We ran GW (G0W0 from PBE) on monoclinic InSe in C2/m and found that its calculated minimum direct band gap is 1.521 eV. In experiments on InSe (rhombohedral, R3m), the smallest direct gap is 1.35 eV.

When monoclinic VTiGeSi₃ in C2 is calculated with DFT-PBE, the average V-site bond length (10 nearest neighbors) is 2.667 angstrom.

When rhombohedral Ga₇Te₁₀ in R32 is calculated with DFT-PBE, the calculated minimum direct band gap is 0.909 eV.

We ran DFT-PBE on AlVO4 in Cmmm and found that its lowest optical phonon frequency at Γ (imaginary shown as negative) is -395.3 cm⁻¹.

When monoclinic Cd₂Sn₂GeO₈ in C2/m is calculated with MACE-MPA-0 (machine-learned potential), the formation enthalpy is -1.52 eV/atom.

We ran DFT-PBEsol on rhombohedral ordered In₀.₆Ga₀.₄Sb in R3m and found that its volume is 32.2 Å^3/atom.

When tetragonal MnFeSe₂ in P4̄m2 is calculated with DFT-PBE, the total magnetic moment per atom is 0.82 μB/atom.

When tetragonal Hf₂CN in P4/mmm ((001)-plane biaxial strain: -2.4%) is calculated with PET-MAD-S 1.6 (machine-learned potential), the strain energy is 27.84 meV/atom and the average in-plane stress (tensile positive) is -16.86 GPa.

We ran r2SCAN+rVV10 on tetragonal CrCoAs in P4/nmm and found that its total magnetic moment per atom is 0.79 μB/atom.

We ran DFT-PBE on a sheet of MnGaAlS4 (+3% uniaxial strain in its plane, at right angles to a shortest lattice vector) and found that its DOS within ~0.2 eV of EF is 0.242 states/eV per atom, its spin polarization around the Fermi energy is 21.64 %, its largest atomic spin magnetic moment is 3.901 μ_B, its strain energy is 3.291 meV/atom and its σ2D (uniaxial, tensile positive) is 2.300 N/m.

When orthorhombic ordered Ge₀.₅Si₀.₅O₂ in Cmmm is calculated with GW (G0W0 from PBE), the calculated minimum direct band gap is 4.927 eV.

We ran EAM (force field) on FeNi2 in I4/mmm and found that its volume is 11.1 Å^3/atom.

When orthorhombic NbCr₂Si₆ in C222 is calculated with rev-vdW-DF2, the DOS within ~0.2 eV of EF is 0.453 states/eV per atom.

We ran DFT-PBEsol on tetragonal Na₃In in I4/mmm (P = 6 GPa) and found that its lattice parameter along the a axis is 4.476 angstrom, its lattice parameter c is 9.019 angstrom, its mass density is 3.378 g/cm3 and its average nearest-neighbor distance is 3.165 angstrom.

We ran PET-OMat-S (machine-learned potential) on CuAu-ordered GaSb₀.₅As₀.₅ in P4̄m2 ((100)-plane biaxial strain: +1.6%) and found that its volume is 27.5 Å^3/atom.

We ran PET-OMAD-S (machine-learned potential) on hexagonal Ga₃NO₃ in P6₃/m ((0001)-plane biaxial strain: +1%) and found that its volume is 13.3 Å^3/atom.

We ran DFT-PBEsol on RuO2 in Pa-3 (at 3 GPa) and found that its lattice parameter along the a axis is 4.803 angstrom, its mass density is 7.976 g/cm3 and its average nearest-neighbor distance is 1.967 angstrom. Experiment gives RuO2 (P42/mnm) at ambient pressure a density of 7.05 g/cm³. Experiment gives RuO2 (Pa-3) at ambient pressure a = 4.859 Å (time-of-flight neutron powder diffraction).

When AlGaAs2 in Cm is calculated with RPBE+D3, the calculated bandgap energy is 0.97 eV.

When tetragonal SrSc₂HfO₆ in P4/mmm is calculated with DFT-PBE, the formation enthalpy is -2.83 eV/atom.

We ran DFT-PBE on hexagonal LiO (uniaxially strained by +1% along [112̄0], zero transverse strain) (remark: doubtful) and found that its mh* (harmonic average over directions) is 2.656 m_e.

When γ-MoC is calculated with DFT-PBE, the DOS within ~0.2 eV of EF is 0.215 states/eV per atom and the mean magnitude of the group velocity on the Fermi surface is 5.524 10⁵ m/s.

When hexagonal NbMo₂N₃ in P6̄m2 is calculated with DFT-r2SCAN, the volume is 10.3 Å^3/atom.

We ran MACE-MPA-0 (machine-learned potential) on tetragonal AlPO₄ in I4̄ and found that its volume is 16.4 Å^3/atom. Measurements on AlPO4 (P3121) find a volume of 12.86 Å³/atom (diffraction).

We ran DFT-PBEsol on tetragonal KLaHfO₄ in P4/nmm (same cell size and shape as KLaTiO₄) and found that its effective mass of electrons is 0.96 m_e.

We ran PBEsol+SOC on TiRe in Cmmm and found that its DOS within ~0.2 eV of EF is 0.944 states/eV per atom and its mean magnitude of the group velocity on the Fermi surface is 4.554 10⁵ m/s.

When monoclinic CoNi₂Cu₃Sn₂ in Pm (+1.5% [100] uniaxial strain) is calculated with DFT-r2SCAN, the calculated bandgap energy is 0.00 eV.

We ran r2SCAN+D3(BJ) on a free-standing 2D crystal of O₃Br and found that its ionisation energy is 8.49 eV.

When WMo2VTe8 in Pm (+2.4% biaxial strain in the (001) plane) is calculated with DFT (LDA), the calculated bandgap energy is 0.00 eV.

We ran DFT-PBEsol on hcp Tl ((0001)-plane biaxial strain: +1%) (remark: doubtful: the k-mesh, or the interpolation on it, may be too coarse) and found that its volume is 29.7 Å^3/atom. Measurements on unstrained Tl (P63/mmc) find a volume of 28.04 Å³/atom (5 K, diffraction).

We ran DFT (LDA) on orthorhombic Ag₃Cu₃Sn₂ in Pmm2 and found that its formation enthalpy is 0.03 eV/atom.

When monoclinic ZrO2 in P21/c (-1% biaxial strain in the (010) plane) is calculated with DFT-PBEsol, the calculated bandgap energy is 3.52 eV. In experiments on unstrained ZrO2 (P21/c), the band gap is 5.5 eV.

When hexagonal LaRe₃Si₂ in P6/mmm ((0001)-plane biaxial strain: +2%) is calculated with DFT-PBEsol, the volume is 17.4 Å^3/atom.